Calculated properties

formula  symmetry  system  theory  remark  result  experimental value
ordered In<sub>0.5</sub>Ga<sub>0.5</sub>Se  P-3m1  -  LDA  doubtful: the gap is so narrow that the bands may be inverted  conduction-band effective mass 0.05 m0  -
ordered Ga<sub>0.8</sub>Al<sub>0.2</sub>P<sub>0.4</sub>As<sub>0.6</sub>  R3m  -  LDA  -  theoretical minimum vertical band gap 0.900 eV  -
Rb<sub>4</sub>IrAuC<sub>4</sub>(11-20) surface  P-3m1  5.5 Å thick film  PBE  -  average nearest-neighbor distance ⟨d<sub>NN</sub>⟩ 2.111 Å; height difference between the highest and lowest nuclei in the film 3.554 Å; closest atom–atom distance 1.277 Å  -
CaCdF<sub>4</sub>  Pmmn  -  PET-MAD-S 1.6+D3(BJ) (machine-learned potential)  -  enthalpy of formation -3.42 eV per atom  -
HfZrO<sub>3</sub>Te  -  neutral oxygen monovacancy (site 3 of 3) in a sheet, 24-atom host supercell, chemical potentials taken from the elemental phases  PBEsol  doubtful  formation energy 7.12 eV  -
CsCl-type MgAu(110) surface  -  11.5 Å thick film  PBE  doubtful  DOS near E<sub>F</sub> (about ±0.2 eV) 0.273 states/eV per atom  -
β-WP<sub>2</sub>  -  neutral phosphorus monovacancy (5-fold site), supercell of 36 atoms, under tungsten-rich conditions  PET-MAD-S 1.6 (machine-learned potential)  -  formation energy 2.33 eV  -
Ag  -  -  EAM (force field)  -  mean atomic volume 17.1 A^3/atom  volume 17.05 Å³/atom (293 K, diffraction)
Ag<sub>3</sub>SBr  R3  bromine-site selenium, 14.3% Se doping  r2SCAN  -  lattice parameter a 6.758 Å; cell parameter along the c axis 8.413 Å; ⟨d<sub>NN</sub>⟩ (dopant site, 6-fold coordination) 2.772 Å; change in cell volume per atom -0.805 %  -
ordered Ta<sub>0.5</sub>Nb<sub>0.5</sub>N  P-3m1  -  PBEsol  -  lattice parameter a 2.951 Å; cell parameter along the c axis 11.08 Å  -
Cs<sub>2</sub>LiGaF<sub>6</sub>  P-3m1  neutral native lithium interstitial, 30-atom host supercell, chemical potentials taken from the elemental phases  PBEsol  -  formation energy 1.17 eV  -
ordered HfTe<sub>1.5</sub>S<sub>1.5</sub>  Pm  freestanding sheet, 1 layer thick  PET-OMat-S (machine-learned potential)  doubtful: it includes the strain energy of another functional's geometry  enthalpy of formation -0.85 eV per atom  -
TiNbMo<sub>2</sub>  Imm2  -  PBE  -  mean atomic volume 16.4 A^3/atom  -
PdNiSi2  -  (010) film, about 12 Å thick (on the ordered crystal's own axes), with Pt for the outermost Pd  PW91  -  vacuum work function 4.71 eV  -
In<sub>3</sub>Ga<sub>3</sub>As<sub>5</sub>Sb  P3m1  neutral antimony on the gallium site (site 1 of 3), 48-atom host supercell, chemical potentials taken from the elemental phases  r2SCAN+D4  doubtful: it includes the strain energy of another functional's geometry  formation energy 1.85 eV  -
In<sub>4</sub>NP<sub>2</sub>As(11-20) surface  R3m  8.1 Å thick film  RPBE  doubtful: it includes the strain energy of another functional's geometry  γ<sub>surf</sub> 0.28 J/m2  -